Calculated properties

At the GGA-PBEsol level, a sheet of VCoCr2Cl12 shows an EA of 5.70 eV.

At the GGA-PBE level, neutral V_B in BAs [I-4m2, tetragonal] (under -0.8% of biaxial strain in the (001) plane, 32-atom cell) shows a mean outward NN displacement Δr around the defect of -0.026 Å and a maximum change in position of a host atom of 0.042 Å.

At the r²SCAN+rVV10 level, the (010) face of FeB-type YPt [Pnma, orthorhombic] (4.5 Å film) shows a vacuum work function of 3.54 eV.

At the PBEsol+U level, Ni2CdO4 [I41/a, tetragonal] shows a net magnetic moment μ of 0.29 μ_B/atom.

At the GGA-PBE level, neutral V_O (site 4 of 4) in Y2TaNbO8 [P2, monoclinic] (24-atom cell, from the pure elements) shows a defect formation enthalpy ΔHf of 6.29 eV.

According to GGA-PBEsol, beta-Sn3N4 has a cell parameter a of 8.831 Å and a lattice constant c of 3.435 Å.

According to r²SCAN, the (110) face of Hf6C5 [C2/m, monoclinic] (9.4 Å film) (remark: doubtful: it includes the strain energy of another functional's geometry) has a surface energy γ of 2.92 J/m^2.

According to HSE06@PBE, the (11-20) face of Ga2AlAs3 [P3m1, trigonal] (4.1 Å film) has an ionization potential of 5.76 eV.

According to SevenNet-l3i5 (machine-learned potential), Hf2Ti6C5 [R-3m, rhombohedral] has a bulk modulus of 163 GPa.

At the r²SCAN level, the (010) face of W4Mo [Fmmm, orthorhombic] (6.7 Å film) shows a vacuum work function of 4.90 eV.

At the GGA-PBE level, Al_Si (site 2 of 2) in GeSi3O8 [Immm, orthorhombic] (1 in 9) shows a cell parameter a of 5.516 Å, a lattice parameter b of 6.059 Å, a lattice constant c of 6.144 Å, a ⟨dNN⟩ (dopant site, 6-fold coordination) of 1.888 Å and a ΔV_atom/V_atom of 1.147 %.

At the GGA-PBE level, Sn_Ga in InGaO3 [R-3, rhombohedral] (1 in 8) shows a cell parameter a of 5.352 Å, a lattice constant c of 14.44 Å, a ⟨dNN⟩ (dopant site, 6-fold coordination) of 2.109 Å and a ΔV_atom/V_atom of 2.684 %.

At the GGA-PBE level, a neutral As-on-P antisite in InBPAs [P3m1] (36-atom cell, from the pure elements) (remark: doubtful: it includes the strain energy of another functional's geometry) shows a defect formation enthalpy ΔHf of 0.67 eV.

At the GGA-PBE level, the (11-20) face of InGaNAs [R3m, rhombohedral] (3.8 Å film) shows an average nearest-neighbor distance of 2.063 Å, a slab thickness d between the centres of the outermost atoms of 2.882 Å and a min. internuclear distance of 1.868 Å.

According to r²SCAN, neutral Bi_Te (next to 3 Bi) in a sheet of Bi4Sb2Te9 (30-atom cell, from the pure elements) has a defect formation enthalpy ΔHf of 1.20 eV.

At the GGA-PBE level, O_N (next to 3 In and 3 Sc) in Sc2InN3 [P-3m1, trigonal] (1 in 12) shows an energy of substitution of -2.53 eV.

At the SevenNet-l3i5 (machine-learned potential) level, neutral V_I (site 3 of 6) in AuCu2I3 [P3m1, trigonal] (36-atom cell, from the pure elements) shows a defect formation enthalpy ΔHf of 1.36 eV.

At the rVV10 level, a freestanding sheet of AlIn3Se4 [P1, triclinic] (4 layers) shows a cleavage energy of 0.46 J/m^2.

According to LDA, neutral H_i in zinc-blende AlP (54-atom cell) has a theoretical widest DOS gap near the Fermi level EF of 1.405 eV and a theoretical highest occupied to lowest unoccupied eigenvalue gap of 0.000 eV. In experiments on undoped AlP (F-43m), the band gap is 2.45 eV (300 K).

According to r²SCAN+D4, Sb2Se2Te [Cm, monoclinic] has a theoretical VBM–CBM gap of 0.57 eV.

At the r²SCAN+rVV10 level, MgAgAs-type LuNiSb shows a directionally averaged hole effective mass (harmonic mean) of 0.217 mₑ. In the lab, it shows a hole mass of 1.2 m_e (300 K, density-of-states mass).

At the GGA-PBEsol level, the (100) face of MoGaAs [I4mm, tetragonal] (8.2 Å film) shows an average nearest-neighbor distance of 2.606 Å, a slab thickness d between the centres of the outermost atoms of 6.942 Å and a min. internuclear distance of 2.537 Å.

According to GGA-PBEsol, Rb2K2AlGa3H16 [Fmmm, orthorhombic] has a mass per unit volume of 2.873 g/cm3, an average nearest-neighbor distance of 1.907 Å, a cell parameter a of 10.45 Å, a lattice parameter b of 10.46 Å, a lattice constant c of 10.60 Å and an average distance between Al and its 6 nearest neighbours of 1.767 Å.

At the GGA-PBE level, a sheet of Sn4S5Te2Se (remark: doubtful) shows a vacuum work function of 5.08 eV.